Calculated properties

Experimentally, unstrained Sb2SeTe2 (rhombohedral tetradymite-type, R-3m) has a highest zone-centre phonon of 168 cm⁻¹ (300 K, polarised micro-Raman). Within SevenNet-l3i5+D3(BJ) (machine-learned potential), tetradymite-type Sb2SeTe2 (applied [11-20]–[0001] shear of +1.5%) (remark: without LO-TO splitting) is found to have a highest optical phonon frequency at Γ of 186 cm-1.

Within DFT (LDA), MgBe2P2 (space group P-3m1) (remark: without LO-TO splitting) is found to have a highest optical phonon frequency at Γ of 531 cm-1.

CuCo3PtNi3 (space group P-4m2, #115) was studied in MACE-MPA-0 (machine-learned potential) (remark: without LO-TO splitting), where its highest optical phonon frequency at Γ equals 246 cm-1.

Within PET-OMAD-S (machine-learned potential), ordered AlAs0.2Sb0.8 (space group P4/mmm, #123) (remark: without LO-TO splitting) is found to have a highest optical phonon frequency at Γ of 222 cm-1.

ordered Hf0.5Zr0.5Se2 (space group I-4m2, #119) (+1.5% uniaxial deformation along [001]) was studied in PET-OMat-S+D3(BJ) (machine-learned potential) (remark: without LO-TO splitting), where its highest optical phonon frequency at Γ equals 207 cm-1.

As measured, unstrained GaN (P63mc) has a highest zone-centre phonon of 692 cm⁻¹ (300 K, inelastic x-ray scattering). hexagonal gallium nitride (+1.2% uniaxial deformation along [1-100]) was studied in Stillinger-Weber (force field) (remark: without LO-TO splitting), where its highest optical phonon frequency at Γ equals 863 cm-1.

Within PET-OMat-S (machine-learned potential), MoNiCu (space group P3m1, #156) (remark: without LO-TO splitting) is found to have a highest optical phonon frequency at Γ of 253 cm-1.

Experiment gives GaSb (F-43m) a highest zone-centre phonon of 226 cm⁻¹ (by Raman scattering, on a bulk sample). Within DFT-PBEsol, gallium antimonide (space group I-4m2, #119) (-2.25% strain along the [110] axis, no transverse cell relaxation) (remark: without LO-TO splitting) is found to have a highest optical phonon frequency at Γ of 160 cm-1.